LiSc2BiO6 (R3, no. 146) by HSE06 -> lattice parameter a 5.355 Å, lattice parameter c 14.37 Å, mass density 5.609 g cm⁻³, average nearest-neighbor distance 2.060 Å, minimum first-shell distance around Li 2.092 Å, maximum first-shell bond length around lithium 2.092 Å
Ba4SbTe2Br (I4/mmm) by HSE06 -> lattice parameter a 6.984 Å, lattice parameter c 14.13 Å, mass density 4.850 g cm⁻³, average nearest-neighbor distance 3.451 Å
TaRuCoGa (F-43m) by PBEsol -> lattice parameter a 6.025 Å, mass density 12.47 g cm⁻³, average nearest-neighbor distance 2.609 Å
IrNi3Cu4 (I4/mmm, no. 139), at p = 15 GPa by PBEsol -> lattice parameter a 3.493 Å, lattice parameter c 14.01 Å, mass density 12.09 g cm⁻³, average nearest-neighbor distance 2.433 Å, average Ir-site bond length (12 nearest neighbors) 2.506 Å
Ga2B3N5 (Cm, no. 8), -1.5% equibiaxial strain in (010) by HSE06 -> lattice parameter a 9.019 Å, lattice constant b 2.785 Å, lattice parameter c 6.820 Å, mass density 5.295 g cm⁻³, average nearest-neighbor distance 1.617 Å, minimum first-shell distance around N 1.519 Å
Mg2Ni10As3P (C2, no. 5), +3% equibiaxial strain in (010) by r²SCAN -> lattice parameter a 7.673 Å, lattice constant b 8.662 Å, lattice parameter c 7.218 Å, mass density 6.995 g cm⁻³, average nearest-neighbor distance 2.310 Å, minimum first-shell distance around Ni 2.162 Å
Co2Ag2Ir3 (Cm), -0.8% biaxial strain in the (001) plane by PBEsol -> lattice parameter a 9.110 Å, lattice constant b 2.671 Å, lattice parameter c 7.879 Å, mass density 15.79 g cm⁻³, average nearest-neighbor distance 2.546 Å, minimum first-shell distance around Ir 2.500 Å
BaGe4O9 (P321, no. 150), -1.6% equibiaxial strain in (11-20) by r²SCAN -> lattice parameter a 11.55 Å, lattice parameter c 4.679 Å, mass density 5.188 g cm⁻³, average nearest-neighbor distance 1.824 Å, minimum first-shell distance around Ge 1.734 Å, maximum first-shell bond length around germanium 1.902 Å; vs measured: unstrained BaGe4O9 (P321): a = 11.61, c = 4.74 Å (X-ray powder diffraction); unstrained BaGe4O9 (hexagonal): density 5.09 g/cm³
ScHfZr2N4 (P2/m, no. 10) by PBEsol -> lattice parameter a 5.523 Å, lattice constant b 3.193 Å, lattice parameter c 5.538 Å, mass density 8.327 g cm⁻³, average nearest-neighbor distance 2.246 Å, conventional-cell β 109.4 °
CP2OSe2 (P2_12_12_1, no. 19) by r2SCAN+D3(BJ) (remark: doubtful: two programs disagree under rev-vdW-DF2) -> lattice parameter a 4.161 Å, lattice constant b 9.392 Å
Ag2AuGaF6 (C2/m, no. 12) by PBEsol -> lattice parameter a 6.977 Å, lattice constant b 8.516 Å, lattice parameter c 5.022 Å, mass density 7.095 g cm⁻³, conventional-cell β 110.7 °
AgH2OCl (Pmma, no. 51), +2% equibiaxial strain in (001) by r²SCAN -> lattice parameter a 6.299 Å, lattice constant b 4.154 Å, lattice parameter c 5.353 Å, mass density 3.825 g cm⁻³, average nearest-neighbor distance 1.525 Å, minimum first-shell distance around Cl 2.220 Å
Ti2Te (Cmcm, no. 63) by PBEsol -> lattice parameter a 3.533 Å, lattice constant b 13.31 Å, lattice parameter c 4.504 Å, mass density 7.003 g cm⁻³, average nearest-neighbor distance 2.807 Å
MgCdZn2O4 (I-4m2, no. 119) by r²SCAN -> lattice parameter a 4.437 Å, lattice parameter c 8.673 Å, mass density 6.449 g cm⁻³, average nearest-neighbor distance 2.114 Å
Hg3SeTe2 (I-4m2) by PBEsol -> lattice parameter a 4.537 Å, lattice parameter c 19.06 Å, mass density 7.924 g cm⁻³, average nearest-neighbor distance 2.751 Å
Ag7Ni2Sn2Sb (P-3m1, no. 164), at p = 12 GPa by PBEsol -> lattice parameter a 4.444 Å, lattice parameter c 10.98 Å, mass density 10.89 g cm⁻³, average nearest-neighbor distance 2.686 Å
PtTlSe (C2/m) by r²SCAN -> lattice parameter a 12.98 Å, lattice constant b 3.748 Å, lattice parameter c 6.466 Å, mass density 10.13 g cm⁻³, average nearest-neighbor distance 2.600 Å, conventional-cell β 94.55 °
K2MgZrSe3S (Pm) by HSE06 -> lattice parameter a 6.903 Å, lattice constant b 3.935 Å, lattice parameter c 7.845 Å, mass density 3.774 g cm⁻³, average nearest-neighbor distance 2.807 Å
stannite Cu2HgSnSe4 (I-42m), -2% biaxial strain in the (001) plane by r²SCAN -> lattice parameter a 5.751 Å, lattice parameter c 11.79 Å, mass density 6.492 g cm⁻³, average nearest-neighbor distance 2.461 Å, minimum first-shell distance around Cu 2.406 Å, maximum first-shell bond length around copper 2.406 Å; vs measured: unstrained Cu2HgSnSe4 (tetragonal, I-42m): a = 5.814 Å, density 6.514 g/cm³ (calculated from lattice parameters, X-ray)
ZrTaSe2Te2 (P-3m1), at 1 GPa by r2SCAN+D3(BJ) -> lattice parameter a 3.714 Å, lattice parameter c 12.76 Å, mass density 7.464 g cm⁻³, average nearest-neighbor distance 2.732 Å, minimum first-shell distance around Ta 2.788 Å, maximum first-shell bond length around tantalum 2.788 Å
Ru4CoIr7 (C2, no. 5) by r²SCAN -> lattice parameter a 8.890 Å, lattice constant b 8.056 Å, lattice parameter c 4.650 Å, mass density 18.32 g cm⁻³, average nearest-neighbor distance 2.653 Å, conventional-cell β 99.96 °
KMgBiI6 (P312, no. 149), +0.5% equibiaxial strain in (0001) by HSE06 -> lattice parameter a 7.782 Å, lattice parameter c 7.804 Å, mass density 4.194 g cm⁻³, average nearest-neighbor distance 3.026 Å, minimum first-shell distance around Mg 2.935 Å, maximum first-shell bond length around magnesium 2.935 Å
BaIrPtO6 (P312, no. 149), -0.5% equibiaxial strain in (0001) by HSE06 -> lattice parameter a 5.233 Å, lattice parameter c 5.767 Å, mass density 7.534 g cm⁻³, average nearest-neighbor distance 2.023 Å, minimum first-shell distance around Pt 1.995 Å, maximum first-shell bond length around platinum 1.995 Å
Cu2STe (R3m, no. 160), at p = 3 GPa by r²SCAN -> lattice parameter a 3.705 Å, lattice parameter c 60.08 Å, mass density 6.000 g cm⁻³, average nearest-neighbor distance 2.296 Å, minimum first-shell distance around S 2.172 Å, maximum first-shell bond length around sulfur 2.245 Å
IrCu5 (R32, no. 155) by r²SCAN -> lattice parameter a 4.451 Å, lattice parameter c 12.67 Å, mass density 11.69 g cm⁻³, average nearest-neighbor distance 2.569 Å, minimum first-shell distance around Ir 2.570 Å, maximum first-shell bond length around iridium 2.581 Å
TeI4 (I41/amd) by r2SCAN+D3(BJ) -> lattice parameter a 16.99 Å, lattice parameter c 11.85 Å, mass density 4.937 g cm⁻³, average nearest-neighbor distance 2.870 Å, minimum first-shell distance around Te 2.771 Å, maximum first-shell bond length around tellurium 2.788 Å; vs measured: a = 16.12, c = 11.2 Å (tetragonal, X-ray diffraction), density 5.7 g/cm³ (tetragonal)
chalcopyrite ZnGeP2 (I-42d), +3% uniaxial strain along [110] by HSE06 -> lattice parameter a 5.553 Å, lattice parameter c 10.59 Å, mass density 4.068 g cm⁻³, average nearest-neighbor distance 2.343 Å, minimum first-shell distance around Zn 2.383 Å, maximum first-shell bond length around zinc 2.413 Å; vs measured: unstrained ZnGeP2 (I-42d): density 4.162 g/cm³ (single crystal); unstrained ZnGeP2 (chalcopyrite, I-42d): a = 5.46, c = 10.71 Å (298 K)
SiSSe (P2_1/c, no. 14), +2% uniaxial deformation along [001] by HSE06+D3 -> lattice parameter a 6.878 Å, lattice constant b 7.720 Å, lattice parameter c 6.306 Å, mass density 2.913 g cm⁻³, average nearest-neighbor distance 2.176 Å, minimum first-shell distance around S 2.130 Å; vs measured: unstrained SiSSe (phase not stated): density 2.67 g/cm³ (orthorhombic, shock-synthesised, X-ray density)
Li3SbS4 (I4/mmm, no. 139), at p = 4.5 GPa by r²SCAN -> lattice parameter a 5.109 Å, lattice parameter c 9.998 Å, mass density 3.446 g cm⁻³, average nearest-neighbor distance 2.467 Å, minimum first-shell distance around Li 2.499 Å, maximum first-shell bond length around lithium 2.605 Å
Ba2CuP2 (Cmc2_1, no. 36) by r²SCAN -> lattice parameter a 4.135 Å, lattice constant b 17.95 Å, lattice parameter c 7.939 Å, mass density 4.509 g cm⁻³, average nearest-neighbor distance 2.667 Å
V10Ru (C2/m, no. 12), +1% equibiaxial strain in (001) by r²SCAN -> lattice parameter a 12.34 Å, lattice constant b 4.281 Å, lattice parameter c 6.382 Å, mass density 6.947 g cm⁻³, average nearest-neighbor distance 2.507 Å, minimum first-shell distance around V 2.458 Å
Ca2Ni2O5 (P4/mmm, no. 123), +3.6% equibiaxial strain in (110) by r²SCAN -> lattice parameter a 3.701 Å, lattice parameter c 7.643 Å, mass density 4.410 g cm⁻³, average nearest-neighbor distance 2.018 Å, minimum first-shell distance around Ni 1.876 Å, maximum first-shell bond length around nickel 1.912 Å